First-principles data

PBEsol run on Tl₃VSe₄ in No. 217, P at the Se position, 6.25% P doping finished: unit-cell parameter a = 7.612 Å, average distance from the dopant site to its nearest neighbor = 2.249 Å, change in average atomic volume = -1.436 %
HSE06 run on tetragonal CsPb2Br5 in I4/mcm, K substituting for Cs, 1 in 4 finished: computed largest spacing between adjacent energy levels near the Fermi level = 3.995 eV, computed E_LUMO − E_HOMO = 3.995 eV [experimental value: undoped CsPb2Br5 (tetragonal, I4/mcm): optical gap = 3.26 eV (powder, UV-visible absorption spectroscopy)]
MACE-MPA-0 (machine-learned potential) run on InTe in Fm-3m, (110) surface, 13.1 Å film finished: γ_surf = 0.19 J/m^2
PBEsol run on chalcopyrite BeSnAs2 in I-42d, (110) surface, 4.0 Å film finished: γ_surf = 0.70 J/m^2
SevenNet-0 (machine-learned potential) run on VNbCN in P3m1 (remark: without LO-TO splitting) finished: ω_max(Γ) = 593 cm⁻¹
rVV10 run on TiS3 in P21/m, sheet, 2 layers finished: cleavage energy = 0.43 J/m^2
PBEsol run on (101̄0)-oriented hcp scandium surface in No. 194, d_slab = 17.2 Å finished: vacuum work function = 3.57 eV [experimental value: Sc (P63/mmc): work function = 3.5 eV]
PBE run on (110)-oriented zinc-blende SiGe surface, hydrogen-terminated film, 21.8 Å thick finished: computed Eg^dir = 0.840 eV
PBE+D3(BJ) run on AgInI₄ in No. 10, 2D sheet, layer number N = 1 finished: computed bandgap energy = 0.76 eV
PBE run on (100)-oriented MoGeSi surface in No. 31, d_slab = 5.0 Å (remark: doubtful: it includes the strain energy of another functional's geometry) finished: γ_surf = 1.96 J/m^2
PBE+D3(BJ) run on In2AlSb3 in I-4m2, (100) surface, 6.8 Å film finished: E_vac − E_VBM = 4.51 eV
HSE06@PBE run on Mg₄SnGeSi₂N₈ in No. 1 finished: computed bandgap energy = 4.15 eV
r²SCAN run on Th₄AsP₃Te₄ in No. 121 finished: E_f = -1.35 eV per atom
rSCAN run on aluminum arsenide, (110) slab, ≈12 Å thick, As → Sb substitution at the outermost As sites finished: E_vac − E_VBM = 5.00 eV
HSE06 run on K₃TaO₈ in No. 121, neutral O monovacancy (5-fold site), calculated in a cell of 24 atoms finished: computed largest spacing between adjacent energy levels near the Fermi level = 5.438 eV, computed E_LUMO − E_HOMO = 5.438 eV
LDA run on InAlSbAs in No. 156 finished: computed E_LUMO − E_HOMO = 0.000 eV
r²SCAN run on Cd₃ZnSe₄ in No. 215, Au at the Zn position, 1 in every 4 substituted finished: substitution energy = 2.58 eV
PBE+D3(BJ) run on brizziite (sodium antimonate), (101̄1) facet, d_slab = 9.0 Å finished: E_vac − E_VBM = 6.25 eV
r²SCAN run on Ta₂F in No. 69, neutral Ta monovacancy, calculated in a cell of 36 atoms finished: average outward displacement of the defect's nearest neighbors = 0.112 Å, greatest distance moved by any host atom = 0.381 Å
PBE run on Bi₃AlO₆ in No. 146, Ge at the Bi position (site 3 of 3), 1 in every 9 substituted finished: unit-cell parameter a = 5.824 Å, lattice parameter c = 14.89 Å, average bond length at the dopant site (6 nearest neighbors) = 2.333 Å, change in average atomic volume = -0.281 %
PBEsol run on (100)-oriented ZrNiGe₂ surface in No. 31, d_slab = 7.8 Å finished: vacuum work function = 4.10 eV
PBE+D2 run on (101̄0)-oriented wurtzite lithium iodide surface, d_slab = 7.9 Å finished: electron affinity χ = 2.13 eV [experimental value: LiI (Fm-3m): electron affinity = 1.4 eV]
vdW-DF run on (111)-oriented diruthenium phosphide surface in No. 225, d_slab = 9.5 Å finished: computed bandgap energy = 0.00 eV
LDA run on NaLiNb₂O₆ in No. 146 finished: cell volume per atom = 11.4 A^3/atom